Calculated properties

ordered InSe0.5S0.5 (space group P-6m2), +1% (0001) biaxial strain
functional: GW (G0W0 from PBE)
calculated band gap: 0.99 eV

MnS6F2 (space group C2/m), collinear AFM, moments changing sign from one (001) plane to the next
functional: GW (G0W0 from r2SCAN)
calculated band gap: 3.12 eV

Cu2HgSiTe3S (space group Pc)
functional: HSE
calculated band gap: 1.12 eV

Y6Te2S (space group C2/m)
functional: GGA-PBEsol
calculated band gap: 0.00 eV

Cd4SeTe3 (space group P3m1), on the lattice of Cd4STe3
functional: PBEsol+D3(BJ)
calculated band gap: 0.31 eV

HfNbS2Te2 (space group P3m1)
functional: HSE
calculated band gap: 0.00 eV

2H-NbSe2, +2% axial strain in the [11-20] direction
functional: rVV10
calculated band gap: 0.00 eV
expt.: unstrained NbSe2 (P63/mmc): band gap = 0 eV (a metal, no gap)

SnSi3CGe3 (space group P3m1)
functional: GFN1-xTB (tight binding)
calculated band gap: 0.00 eV

chalcopyrite LiInSe2 (space group I-42d)
functional: HSE12
calculated band gap: 2.91 eV
expt.: LiInSe2 (Pna21): band gap = 2.83 eV (298 K)

K2Ga3 (space group I4/mmm)
functional: HISS+SOC
calculated band gap: 0.84 eV

LiAgScAlS4 (space group I-4), at the lattice parameters of LiAgAlGaS4
functional: GGA-PBEsol
calculated band gap: 2.32 eV

HgZn3Se2Te2 (space group Pmm2)
functional: r2SCANh
calculated band gap: 1.29 eV